orthorhombic dicopper tin trisulfide (Fdd2), (010) facet, t_film = 11.4 Å | HISS | ionization energy 5.91 eV; vs observed: Cu2SnS3 (Cc): ionisation energy = 5.18 eV (powder, photoemission yield spectroscopy)
Pb4SnS4Te (R3m), (11-20) surface, 6.3 Å film | GGA-PBEsol | ionization energy 4.44 eV